First-principles data

The (001) surface of CoPt in P4/nmm (21.7 Å film) was studied in r²SCAN, where its electron work function equals 5.51 eV.
The (010) face of yttrium sulfide (Y5S6) in No. 12 (5.8 Å film) was studied in PBEsol, where its E_surf equals 1.56 J m-2.
Substitutional Ge on the Ga site (site 2 of 4) in In4Ga4SeTe7 in No. 6 (1 in 8) was studied in HSE06+D3(BJ) (remark: doubtful: it includes the strain energy of another functional's geometry), where its substitution energy E_sub equals 1.46 eV.
Substitutional Ti on the Sn site in strontium tin oxide (Sr2SnO4) in No. 64 (1 in 4) was studied in HSE06, where its calculated width of the largest electronic gap close to EF equals 5.110 eV and its calculated energy of the lowest unoccupied state relative to the highest occupied state equals 5.110 eV. In the lab, undoped Sr2SnO4 (Cmce) shows an optical gap of 4.6 eV (roughly, at an unstated temperature, by optical absorption).
The (10-11) face of tantalum cobalt silicide (TaCo6Si6) in No. 191 (7.3 Å film) was studied in HISS (remark: doubtful: it includes the strain energy of another functional's geometry), where its E_surf equals 2.61 J m-2.
the MgZn2SSe2 (11-20) surface in No. 156 (4.0 Å film) was studied in r²SCAN, where its ionization potential equals 6.22 eV.
Within r2SCAN+rVV10, As substituting for Ge in Ni2GeO4 in Fd-3m (1 in 4) is found to have a net magnetic moment of the simulation cell (spin only) of 15.04 μ_B and a highest spin moment of any atom of 1.654 μ_B.
PtTa2Te5Se in No. 8 was studied in rVV10, where its calculated energy band gap equals 0.00 eV.